Calculated properties

Task: estimate the HSE12s result for Ca6La3SrBa2 in I4mm, No. 107.
Answer: density of states within about 0.4 eV of the Fermi level 1.265 states/eV per atom and energy of mixing from BaSr2Ca3 and BaLa2Ca3 in the P4/mmm structure 12.58 meV/atom

Task: estimate the TPSS result for HgTa5 in P4/mmm, No. 123 (same cell size and shape as Zr5Hg).
Answer: density of states within about 0.2 eV of the Fermi level 1.099 states/eV per atom

Q: What does HSE06 hybrid DFT give for In2MgSe4 in P-42m, No. 111?
A: The energy of formation is -0.9 eV/atom.

Q: What does SevenNet-l3i5+D3(BJ) (machine-learned potential) give for BaTiV2O8 in C2/m (remark: without LO-TO splitting)?
A: The top optical phonon is 937 cm-1.

Task: estimate the WC result for In2AlAg in Amm2, No. 38.
Answer: density of states within about 0.2 eV of the Fermi level 0.387 states/eV per atom and mean Fermi velocity 10.67 10⁵ m/s

Task: estimate the HSE06 hybrid DFT result for LiLaOSe in P4/nmm, No. 129.
Answer: mean electron mass 0.44 m_e

Task: estimate the r2SCAN meta-GGA result for Al6PAs4Sb in P3m1, No. 156.
Answer: hole mass (harmonic mean over directions) 0.298 m_e

Task: estimate the GGA-PBEsol result for orthorhombic SnS in Pnma, No. 62 (under biaxial strain of -1.2% in the (010) plane) (remark: doubtful: it relaxed to a cell whose proportions differ from the given one's by over 8%).
Answer: calculated band gap 0.6 eV
Experimentally, unstrained SnS (Pnma) has a band gap of 1.08 eV (300 K, optical absorption).

Task: estimate the DD-RSH-CAM result for ZnYSbS in R-3m, No. 166.
Answer: calculated band gap 0.8 eV

Q: What does r2SCAN-L give for LaSi2 in P6/mmm, No. 191?
A: The volume is 22 Å³/atom.

Task: estimate the GGA-PBEsol result for Hg2Pb3Se5 in R3m, No. 160.
Answer: energy of formation -0.2 eV/atom

Q: What does PBE0 give for Cu2CdSiO4 in C2/m (on the lattice of Cu2ZnSiO4)?
A: The calculated smallest direct gap is 3.743 eV.

Task: estimate the DFT-LDA result for Ta2AgF12 in P-1.
Answer: volume 13 Å³/atom
Experimentally, it has a volume of 14.84 Å³/atom (diffraction).

Task: estimate the r2SCAN meta-GGA result for Bi3Al3CdZn2Te3 in Cm, No. 8.
Answer: hole mass (harmonic mean over directions) 0.092 m_e, highest zone-centre vibration of the computed cell 299.6 cm⁻¹ and energy of mixing from CdAlBiTe and ZnAlBiTe in the R3m structure -1.301 meV/atom

Q: What does r2SCAN meta-GGA give for KVTe3 in C2221?
A: The bulk modulus is 20 GPa.

Q: What does r2SCAN meta-GGA give for Tl2RbKO2 in Cm, No. 8 (under biaxial strain of -2.4% in the (010) plane)?
A: The lattice constant a is 13.04 Å, the lattice constant b is 3.706 Å, the lattice constant c is 6.184 Å, the density is 6.557 g/cm³, the mean distance to the nearest neighbour is 2.455 Å and the shortest distance from Rb to its first shell of neighbours is 2.781 Å.

Q: What does sX-LDA give for BaSr3S4 in Cmmm, No. 65?
A: The calculated smallest direct gap is 2.816 eV.

Q: What does DD-r2SCANH give for MgSr2P2 in Cmc21, No. 36?
A: The calculated band gap is 2.4 eV.

Task: estimate the HSE06 hybrid DFT result for Ga3InP2Sb2 in P3m1, No. 156 (under biaxial strain of -1.5% in the (0001) plane).
Answer: volume 25 Å³/atom

Task: estimate the BLYP+D3 result for CaMg3O4 in Pmmm, No. 47.
Answer: energy of formation -3.1 eV/atom

Task: estimate the GGA-PBEsol result for In2RuMg6 in P-62m, No. 189.
Answer: lowest optical phonon at the zone centre (negative if imaginary) 48.58 cm⁻¹

Task: estimate the GGA-PBEsol result for Zn3Mg2S5 in I-4m2, No. 119.
Answer: static permittivity 8

Task: estimate the LC-ωPBE result for Sr2CoZnO2Se2 in P3m1 (-1.5% uniaxial strain along [11-20]) (remark: not the ground state).
Answer: calculated band gap 7.3 eV

Task: estimate the GGA-PBEsol result for CaTiCu2Ge in I-4m2.
Answer: phonon-limited resistivity at 300 K 54 μΩ cm

Q: What does MN15-L give for HfGeO4 in Pmmm, No. 47?
A: The calculated band gap is 2.3 eV.

Q: What does rev-vdW-DF2 give for In2Ca2Se5 in P-3m1, No. 164 (remark: without LO-TO splitting)?
A: The top optical phonon is 270 cm-1.

Task: estimate the DFT-LDA result for Zn5S3Te2 in C2, No. 5.
Answer: volume 22 Å³/atom

Task: estimate the optPBE-vdW result for CuFr5O2Se in P4/mmm, No. 123.
Answer: volume 40 Å³/atom

Task: estimate the HSE06 hybrid DFT result for SnAg2Mg in P4/mmm, No. 123.
Answer: bulk modulus 70 GPa

Task: estimate the HISS result for NiCo2Si3P6 in C2, No. 5 (at p = 8 GPa).
Answer: volume 15 Å³/atom

Q: What does HISS+SOC give for SnAg2In2Sb in P4mm, No. 99?
A: The density of states within about 0.2 eV of the Fermi level is 0.285 states/eV per atom.

Task: estimate the PET-MAD-S 1.6+D3(BJ) (machine-learned potential) result for AsP5 in Cm, No. 8.
Answer: energy of formation 0.0 eV/atom